tetragonal CaLa4Au5 (#123) was studied in PET-OMAD-S (machine-learned potential), where its volume equals 25.4 Å³ per atom.

Within DFT (r2SCAN), As incorporated on the Si sublattice (As_Si) (site 4 of 5) in monoclinic Si4C (#5) (1 in every 32 substituted) is found to have a lattice constant a of 11.15 Å, a lattice constant b of 4.984 Å, a lattice constant c of 7.842 Å, a mean distance from the doped site to its 2 nearest neighbours of 2.229 Å and a change in volume per atom of 0.847 %.

A neutral Ta vacancy (V_Ta) (next to 1 S and 5 Se) in monoclinic Hf3Ta2S2Se8 (#8) (30-atom supercell) was studied in MS-PBEl, where its density of states within about 0.4 eV of the Fermi level equals 0.252 states/eV per atom.

When NbC (Fm-3m) is measured, the volume is 11.16 Å³/atom (diffraction). Within WC, B1 niobium carbide is found to have a volume of 11.1 Å³ per atom.

Bi incorporated on the Hg sublattice (Bi_Hg) in trigonal ordered Mg0.5Cd0.25Hg0.25Te (#156) (1 in every 4 substituted) was studied in r2SCAN+D3(BJ) (remark: doubtful: the moment doesn't fit the electron count, so bands are partly filled on this k-mesh), where its net spin moment of the cell equals 0.778 μB and its largest spin moment on one atom equals 0.322 μB.

The (110) surface plane of triclinic SnHgS2 (#2) (9.2 Å slab) was studied in hybrid DFT (HSE06), where its density of states within about 0.2 eV of the Fermi level equals 0.134 states/eV per atom.

Ti incorporated on the W sublattice (Ti_W) (site 3 of 5) in tetragonal ordered WGe0.2Si1.8 (#107) (dopant: Ti, 20%) was studied in DFT (r2SCAN), where its density of states within about 0.4 eV of the Fermi level equals 0.199 states/eV per atom.

Within HISS, In incorporated on the Zn sublattice (In_Zn) in tetragonal Ti2ZnSb3 (#115) (1 in every 4 substituted) is found to have a density of states within about 0.4 eV of the Fermi level of 0.437 states/eV per atom.

A neutral S-on-Pb antisite (site 2 of 3) in Mg2Pb5S7 (C2/m) (42-atom cell, from the pure elements) was studied in vdW-DF3-opt1 (remark: doubtful: it includes the strain energy of another functional's geometry), where its formation energy equals 2.65 eV.

Within DFT (r2SCAN), O substituting for C in Hf3NbCN2 (I4mm) (1 in 5) (remark: doubtful) is found to have a substitution energy of -2.43 eV.

Within DFT (r2SCAN), a (11-20) film of TiVC2 (approximately 7 Å thick, indexed in the ordered unit cell, with W on the outermost V sites) is found to have a work function of 4.13 eV.

Within DFT (r2SCAN), trigonal ordered Sn0.75Ge0.25S0.75Se1.25 (#156) is found to have a theoretical widest gap near the Fermi level of 0.358 eV and a theoretical gap between filled and empty levels of 0.358 eV.

Within HISS, trigonal Ba2Rh (#164) is found to have a theoretical band gap of 0.00 eV.

Within DFT-LDA, the (100) surface plane of orthorhombic ordered Cd0.6Zn0.4S0.4Te0.6 (#44) (6.4 Å slab) (remark: doubtful: it includes the strain energy of another functional's geometry) is found to have a surface energy of 0.43 J/m².

Within DFT (r2SCAN), orthorhombic Zr3NbN3 (#63) is found to have a lattice constant a of 8.807 Å, a lattice constant b of 9.122 Å, a lattice constant c of 4.632 Å, a density of 7.293 g/cm³, a mean distance to the nearest neighbour of 2.197 Å and a shortest distance between two atoms of 2.135 Å.

Within vdW-DF, HfZrCr4 (F-43m) is found to have a density of states within about 0.4 eV of the Fermi level of 0.821 states/eV per atom.